DFT results

With PBE, we obtain for HfSiC2 in P3m1 (remark: doubtful) a static dielectric constant of 18. With PBEsol, we obtain for BaSrZr2O6 in Pmm2 a static dielectric constant of 111. With PBE+D3(BJ), we obtain for SiSSe in P3m1 (+0.75% shear deformation between [1-100] and [0001]) a static dielectric constant of 14. Calculations on ordered Mg0.5Zn0.5SnO3 in R3 with LDA yield a static dielectric constant of 12. Calculations on MgAlSe2I in P2/m (+1.8% shear deformation between [001] and [010]) with PBEsol yield a static dielectric constant of 16. Calculations on O3-NaCoO2 in R-3m (+2% uniaxial strain along [1-100]) with PBEsol (remark: doubtful) yield a static dielectric constant of 11. With LDA, we obtain for Cs2KYF6 in Fm-3m a static dielectric constant of 20. With PBE, we obtain for Ge3SiO8 in P2 a static dielectric constant of 14. With PBE, we obtain for ordered Mg0.5Zn0.5O in Pmn2_1 (+0.8% isotropic strain within the (001) plane) a static dielectric constant of 8. With PBEsol, we obtain for SnS2 in I-42d a static dielectric constant of 10. Measurements on SnS2 (P-3m1) find a static permittivity of 17.8 (in the basal plane). With PBE, we obtain for LiH in Fm-3m (+5.4% shear strain between [110] and [001]) a static dielectric constant of 15. Experiment gives unstrained LiH (Fm-3m) a static permittivity of 13.2 (298 K, lithium-6 isotope). With PBE, we obtain for TlCl in Fm-3m (+0.75% shear deformation between [110] and [001]) a static dielectric constant of 24. In experiments on unstrained TlCl (phase not stated), the static permittivity is 31.9 (at 1 MHz). With r2SCAN+D3(BJ), we obtain for 2H-WSe2 in P6_3/mmc (pressure: 2 GPa) a static dielectric constant of 12. As measured, WSe2 (P63/mmc) at ambient pressure has a static permittivity of 16 (in the basal plane). With PBEsol, we obtain for natroxalate (NaCO2) (uniaxial strain ∥ [010]: +1%, transverse dimensions constant) a static dielectric constant of 6. Calculations on cubic SrTiO3 in Pm-3m (pressure: 20 GPa) with PBEsol yield a static dielectric constant of 102. Measurements on SrTiO3 (perovskite, Pm-3m) at ambient pressure find a static permittivity of 300 (298 K). With PBEsol, we obtain for ordered Al0.75Ga0.25P in Cm a static dielectric constant of 11.